* MoYN2 (P6_3/mmc, hexagonal), (10-12) surface plane: r2SCAN specific surface energy 0.38 J/m^2
* CoZrGe (Pnma, orthorhombic), (201) surface plane: r2SCAN workfunction 3.86 eV
* In9Sb8N (P1, triclinic): r2SCAN shear modulus 23 GPa, elastic modulus (E) 59 GPa
* Ru2B3 (P6_3/mmc, hexagonal): r2SCAN shear modulus 190 GPa, elastic modulus (E) 475 GPa
* CrBa3O6 (Cmc2_1, orthorhombic): r2SCAN bulk elastic modulus 37 GPa
* magnesium chromate (MgCrO4) (C2/m, monoclinic): HSE06 computed band gap Eg 3.78 eV
* SnCu3Pt4 (I4/mmm, tetragonal): r2SCAN shear modulus 65 GPa, elastic modulus (E) 176 GPa
* ordered In0.125Ga0.875N (Cm, monoclinic): r2SCAN ΔHf -0.54 eV per atom
* MgCa4O5 (I4, tetragonal): DD-r2SCANH DD-r²SCANH Eg(min. direct) − Eg(fundamental) 0.35 eV
* Ga2Nb3 (P4/mbm, tetragonal): r2SCAN+rVV10 volume per atom 16.6 A^3/atom [expt.: volume 16.77 Å³/atom (diffraction)]
* Bi2FeZr6 (P-62m, hexagonal): LDA shear modulus 60 GPa, elastic modulus (E) 155 GPa
* PtNi4La (F-43m, cubic), (100) surface plane: r2SCAN ΔE_ads of undissociated H2O at the r²SCAN level -0.99 eV
* MnGeBr4 (C2/m, monoclinic): r2SCAN+U+rVV10 shear modulus 11 GPa, elastic modulus (E) 28 GPa
* In4As3P (Pmm2), interstitial Zn: r2SCAN+rVV10 effective volume of one added zinc atom 21.7 Å³, M_tot(host cell + one Zn atom) − M_tot(host cell) 0.00 Bohr magnetons
* Ti3NiZn2 (P-3m1): r2SCAN+rVV10 largest site-resolved magnetic moment 0.76 Bohr magnetons, magnetic polarization J 0.31 T, absolute DOS spin polarization at EF 10 %, E(lowest non-FM order) − E(FM) 9 meV per magnetic atom
* La2GeH2 (I4/mmm, tetragonal): r2SCAN bulk elastic modulus 58 GPa